Calculations on CrB-type YSi in Cmcm with GGA-PBEsol yield an intrinsic resistivity at 300 K of 23 micro-ohm cm. In experiments on it, the resistivity is 51 μΩ cm (293 K).
With r²SCAN+rVV10, we obtain for Nb5Se4 in I4/m a net spin moment of 0.0 μ_B/atom.
With r²SCAN, we obtain for tetragonal Be$_{12}$Nb in I4/mmm, no. 139 a formation energy of -0.2 eV/atom. When it is measured, the formation enthalpy is -125.52 kJ/mol (298.15 K).
With r²SCAN+rVV10, we obtain for TlSe-type thallium indium disulfide a calculated energy gap of 1.1 eV. In the lab, TlInS2 (layered, C2/c) shows a band gap of 2.28 eV (fundamental absorption edge).
Calculations on orthorhombic CN$_{4}$Th$_{2}$ in Cmce, no. 64 with GGA-PBEsol yield a net spin moment of 0.0 μ_B/atom.
Calculations on Sr2BiSbO6 in R-3 with HSE yield a formation energy of -2.0 eV/atom.
With r²SCAN with spin-orbit coupling, we obtain for monoclinic Cs$_{2}$PbSe$_{2}$ in C2/c, no. 15 a CB-edge spin splitting Δ$_{c}$ from r2SCAN of 0.000 meV, a r2SCAN spin splitting at the valence band maximum of 0.000 meV, a CBM Rashba splitting parameter calculated with r²SCAN of 0.00 eV Å, a r2SCAN Rashba coefficient α$_{R}$ at the valence band maximum of 0.00 eV Å and a valley splitting at the valence band maximum (r2SCAN) of 0.000 meV.
With r²SCAN, we obtain for cubic LuPt$_{2}$Zn in Fm$\bar{3}$m, no. 225 a net spin moment of 0.0 μ_B/atom.
Calculations on hexagonal AgBPt$_{2}$ in P$\bar{6}$m2, no. 187 with r²SCAN yield an atomic volume of 14 Å^3/atom.
Calculations on stannite-type CuInMn$_{2}$Se$_{4}$ with r²SCAN yield a formation energy of -0.7 eV/atom.
With r²SCAN with independent particles and HSE06's gap, where absorption reaches 1 per μm, we obtain for monoclinic potassium tritelluride in C2/c, no. 15 (gap: HSE06, wavelength: 589, thickness: 500) (remark: by direct transitions alone, 0.66 eV above the indirect gap) an absorption onset (α = 1 μm⁻¹) of 1.90 eV.
With HSE, we obtain for RhF3 in R-3c a calculated minimum direct energy gap of 3.27 eV.